Crystal	Space group	Case	lab value	Functional	Remark	Result
Ge<sub>4</sub>Se<sub>3</sub>Te	-	isolated sheet	-	DFT (LDA)	doubtful	electron affinity 3.69 eV
Na<sub>2</sub>PdC<sub>2</sub>	P-3m1, trigonal	-	smallest direct gap 2.09 eV (powder, diffuse reflectance)	AM05	-	calculated widest gap near the Fermi level 0.847 eV; calculated gap between filled and empty levels 0.847 eV
Cd3HgS2Se2	Cm	-	-	DFT-PBE	-	lowest optical phonon at the zone centre (negative if imaginary) 25.51 cm⁻¹
LaYAl<sub>2</sub>O<sub>6</sub>	R32, rhombohedral	substitutional Zr impurity at the Y site (Zr<sub>Y</sub>), 1 out of 4	-	DFT-PBE	-	substitution energy 3.36 eV
TaWC2	Pmm2	neutral Ta vacancy, 32-atom cell	-	DFT-r2SCAN	-	density of states within about 0.4 eV of the Fermi level 0.425 states/eV per atom
CsKH2F4	I422	(100) surface, 14.8 Å film	-	DFT-PBEsol	-	distance between the film's outermost nuclei 13.22 Å
Fe<sub>8</sub>S<sub>4</sub>Te<sub>3</sub>Se	-	isolated sheet	-	WC	-	calculated band gap 0.00 eV
orthorhombic PtSi(001)	-	14.8 Å slab	-	DFT-r2SCAN	-	surface energy 1.60 J/m2
TaPbS<sub>2</sub>	P6<sub>3</sub>/mmc, hexagonal	substitutional In impurity at the Pb site (In<sub>Pb</sub>), 1 out of 8	-	DFT (LDA)	doubtful	density of states within about 0.4 eV of the Fermi level 0.299 states/eV per atom
C49-TiSi<sub>2</sub>(001)	-	5.4 Å slab	-	DFT (LDA)	-	density of states within about 0.2 eV of the Fermi level 0.511 states/eV per atom
CdHgZnTe<sub>3</sub>	P3m1, trigonal	-	-	Stillinger-Weber (force field)	-	volume 31.9 Å³/atom
InVC<sub>2</sub>(11-20)	R3m, rhombohedral	6.8 Å slab	-	HSEsol	-	calculated smallest direct gap 1.075 eV
TaNbS<sub>2</sub>Te<sub>2</sub>	P-6m2, hexagonal	substitutional Br impurity at the Te site (Br<sub>Te</sub>), 25% Br-doped	-	PBE+D3(BJ)	-	lattice constant a 3.383 Å; lattice constant c 12.93 Å; mean distance from the doped site to its 3 nearest neighbours 2.642 Å; change in volume per atom -1.030 %
Cu<sub>3</sub>TaTe<sub>2</sub>Se<sub>2</sub>	Cmm2, orthorhombic	-	-	DFT-PBEsol	-	mean distance from Se to its 4 nearest neighbours 2.439 Å
theta-Al2O3	C2/m	(001) surface, 16.4 Å film	Al2O3 (phase not stated): mean surface energy 0.905 J/m² (face)	r2SCAN+D4	doubtful: it includes the strain energy of another functional's geometry	surface energy 1.91 J/m2
Fe<sub>3</sub>Co<sub>2</sub>Ni	P4/mmm, tetragonal	neutral vacant Ni site (Va<sub>Ni</sub>), supercell of 24 atoms	-	DFT-PBEsol	-	density of states within about 0.4 eV of the Fermi level 0.993 states/eV per atom; spin polarisation near the Fermi level -69.62 %; net spin moment of the cell 48.66 μB; largest spin moment on one atom 2.721 μB